compound & space group & system & method & remark & result & observed \\
\hline
TiMoS$_4$ & R3m & -1.6% uniaxial strain parallel to [1$\bar{1}$00] & rVV10 & - & V/N 18.8 Å^3/atom & - \\
MgCd$_5$Se$_4$Te$_2$ & P31m & - & PBEsol & doubtful & mean electronic dielectric constant ε$_∞$ 7.432; average lattice thermal conductivity at 300 K 3.094 W m⁻¹ K⁻¹; basal-plane (⊥ c) lattice thermal conductivity at T = 300 K 3.131 W m⁻¹ K⁻¹; c-axis lattice thermal conductivity at 300 K 3.020 W m⁻¹ K⁻¹; average κ$_L$ at 300 K (isotopically pure) 3.128 W m⁻¹ K⁻¹; isotropically averaged refractive index n(λ → ∞) 2.726 & - \\
BaPtTe & I4$_1$md & - & SevenNet-l3i5 (machine-learned potential) & - & V/N 30.1 Å^3/atom & - \\
Pd7Ir & Fm-3m & - & LDA & - & density of states within about 0.2 eV of the Fermi energy 1.722 states/eV per atom & - \\
YSc$_2$In$_3$Se$_6$ & C2/m & - & PBEsol & doubtful: it relaxed to a cell whose proportions differ from the given one's by over 8% & V/N 25.2 Å^3/atom & - \\
GaB$_2$P$_3$ & P3m1 & - & r2SCAN & - & V/N 14.3 Å^3/atom & - \\
Ti2N & R-3m & - & PET-OMAD-S (machine-learned potential) & doubtful: the cell is unstable against strain in DFT & c$_{11}$ 310.3 GPa; c$_{12}$ 92.17 GPa; c$_{13}$ 81.68 GPa; c$_{33}$ 362.9 GPa; c$_{44}$ 3.67 GPa & - \\
Lu$_2$TiCo$_3$ & P2/m & - & PBEsol & - & V/N 15.2 Å^3/atom & - \\
Pd3Cu2Ge & Cmmm & - & AM05 & - & V/N 13.4 Å^3/atom & - \\
BaLuO$_2$Cl & P4mm & - & DD-r²SCANH & - & calculated direct band gap 6.164 eV & - \\
Zr3Pt3Ge2C & I-4m2 & - & rev-vdW-DF2 & - & formation energy from the elements -0.48 eV atom⁻¹ & - \\
SiCl$_3$ & R$\bar{3}$ & at 4 gigapascals & PET-OMAD-S+D3(BJ) (machine-learned potential) & - & lowest zone-centre optic mode frequency (negative when imaginary) 59.82 cm⁻¹ & - \\
In$_6$AsP$_2$Sb$_3$ & C2/m & - & r2SCAN & - & V/N 24.8 Å^3/atom & - \\
Y$_2$CuAl & Fm$\bar{3}$m & - & MS0 & - & V/N 22.7 Å^3/atom & - \\
Ga5AlSb4As2 & P3m1 & - & WC & - & formation energy from the elements -0.06 eV atom⁻¹ & - \\
Cu$_3$S$_2$Se & R3m & - & PBEsol & - & density of states within about 0.2 eV of the Fermi energy 0.754 states/eV per atom; G$_{VRH}$ 16.09 GPa; Young's modulus (Voigt–Reuss–Hill average) 45.56 GPa; c$_{11}$ 102.2 GPa; c$_{12}$ 78.29 GPa; c$_{13}$ 78.30 GPa & - \\
titanium (Ti) & P6/mmm & uniaxial strain ∥ [0001]: +1.5%, transverse dimensions constant & GFN1-xTB (tight binding) & without LO-TO splitting & highest-frequency Γ mode without LO–TO splitting 279 cm⁻¹ & - \\
calcium indate (CaIn$_2$O$_4$) & P2$_1$/m & - & r²SCAN+D3(BJ) & - & formation energy from the elements -2.21 eV atom⁻¹ & - \\
Cr2Tl & I4/mmm & - & HSE06 & - & calculated band gap 0.00 eV & - \\
Pd6CuAu2Zn3 & Cmmm & at 5 GPa & vdW-DF2 & - & density of states within about 0.4 eV of the Fermi energy 0.280 states/eV per atom & - \\
Mn2CoAl3 & P4/mmm & - & r2SCAN & without LO-TO splitting & highest-frequency Γ mode without LO–TO splitting 375 cm⁻¹ & - \\
Li3Sc3Ag3AlGa2 & Imm2 & - & HSE06 & doubtful: the gap is so narrow that the bands may be crossed or inverted & calculated band gap 0.10 eV & - \\
ScHf$_3$Zr & Cm & - & r2SCAN & - & mean bond length at the Zr site for 12-fold coordination 3.190 Å; mean bond length at the Hf site for 12-fold coordination 3.182 Å & - \\
K3AlP2 & Ibam & - & r2SCAN & - & V/N 28.9 Å^3/atom & K3AlP2 (P-1): volume 29.67 Å³/atom (diffraction) \\